Calculated properties

According to DFT-LDA, tetragonal MgScNO [P4/mmm, tetragonal] has a formation energy of -2.6 eV per atom.
According to DFT-LDA, monoclinic Cs$_{2}$TlInI$_{4}$ [P2/m, monoclinic] has a volume per atom of 45 Å³/atom.
At the r²SCAN level, orthorhombic VNbC$_{2}$ [Pmm2, orthorhombic] shows a wavenumber of the lowest-lying optical phonon at the Brillouin zone centre (negative if imaginary) of 95.83 1/cm.
According to HSE, monoclinic MgZn$_{2}$SSe$_{2}$ [Cm, monoclinic] (lattice parameters set to CdZn$_{2}$SSe$_{2}$ values) has a calculated band gap of 2.8 eV.
According to r2SCAN+SOC, tetragonal CaPdAlSi$_{2}$ [I$\bar{4}$m2, tetragonal] (under biaxial strain of +1.2% in the (100) plane) has a volume per atom of 18 Å³/atom.
According to MACE-MPA-0 (machine-learned potential), tetragonal Zr$_{2}$Ni$_{2}$GeSi [P4mm, tetragonal] has a wavenumber of the lowest-lying optical phonon at the Brillouin zone centre (negative if imaginary) of 126.5 1/cm.
At the HSE12s level, orthorhombic Ti₂CuB₂ [Cmmm, orthorhombic] shows a calculated band gap of 0.0 eV.
At the HSE level, Al2Cu3Ge [R-3m] (remark: doubtful: it includes the strain energy of another functional's geometry) shows a formation energy of 0.0 eV per atom.
According to HSE, Cu3Au-type VPt$_{3}$ (ε_[111] = +1%, uniaxial) (remark: without LO-TO splitting) has a highest-frequency Γ mode without LO–TO splitting of 203 1/cm.
At the MVS level, Ba3PtO4 [I4/mmm] (remark: doubtful) shows an electron effective mass m* of 0.53 m_e.
According to GGA-PBEsol, Co2FeSi [Fm-3m] (-3.6% uniaxial strain along [001]) has a volume per atom of 11 Å³/atom.
At the optPBE-vdW level, Rh3Cu6In2Sn [C2/m] shows a formation energy of -0.1 eV per atom.
At the HISS level, cubic PtPdNi$_{4}$ [F$\bar{4}$3m, cubic] (remark: without LO-TO splitting) shows a highest-frequency Γ mode without LO–TO splitting of 430 1/cm.
According to GGA-PBEsol, CaCdBi2S4Br2 [C2/m] has a formation energy of -1.0 eV per atom.
At the GGA-PBEsol level, trigonal BaBiPO$_{6}$ [P312, trigonal] shows a formation energy of -1.9 eV per atom.
According to HSE, cubic LiCu$_{3}$TiTe$_{4}$ [P$\bar{4}$3m, cubic] has a length of lattice vector a of 6.123 angstrom, a D$_{calc}$ of 5.468 g/cm3 and a ⟨d$_{NN}$⟩ of 2.618 angstrom. Experiment gives LiCu3TiTe4 (P-43m) a = 5.983 Å (single crystal, 293 K, single-crystal X-ray diffraction).
According to mTASK, Ruddlesden-Popper Ba2SnO4 [I4/mmm] has a calculated E$_{g}$ (direct) of 4.818 eV.
At the r²SCAN level, monoclinic ordered Ge$_{0.875}$Si$_{0.125}$ [Cm, monoclinic] (remark: without LO-TO splitting) shows a highest-frequency Γ mode without LO–TO splitting of 393 1/cm.
According to GGA-PBEsol, rhombohedral KSbSe$_{2}$ [R$\bar{3}$m, rhombohedral] has an elastic stiffness constant C$_{33}$ of 58.93 GPa, an elastic stiffness constant C$_{44}$ of 24.10 GPa, a Poisson's ratio ν$_{H}$ in the Hill approximation of 0.257, a speed of sound (longitudinal, polycrystalline) of 3.770 km/s, a polycrystalline shear wave velocity of 2.156 km/s and a Debye temperature (elastic) of 233.1 K.
According to r2SCAN-L, tetragonal Mg$_{6}$LaHf [P4/mmm, tetragonal] has a D(E) averaged from about 0.2 eV below to about 0.2 eV above E$_{F}$ of 0.529 states/eV per atom.
According to rVV10, Ge2SSeTe2 [P3m1] has a D(E) averaged from about 0.2 eV below to about 0.2 eV above E$_{F}$ of 0.702 states/eV per atom.
At the LDA+SOC level, tetragonal Au$_{2}$Ag$_{2}$Al [I4/mmm, tetragonal] (lattice parameters set to Pd$_{2}$Ag$_{2}$Al values) shows a D(E) averaged from about 0.2 eV below to about 0.2 eV above E$_{F}$ of 0.266 states/eV per atom.
According to MACE-MPA-0 (machine-learned potential), rhombohedral ZnIn$_{2}$SnO$_{6}$ [R3, rhombohedral] (+2.4% strain along [0001], no Poisson relaxation) has a strain energy of 4.059 meV atom⁻¹ and a stress along the uniaxial loading direction (positive for tension) of 4.214 GPa.
According to r2SCANh, tetragonal BeHg$_{4}$S$_{5}$ [I$\bar{4}$, tetragonal] has a calculated E$_{g}$ (direct) of 1.164 eV.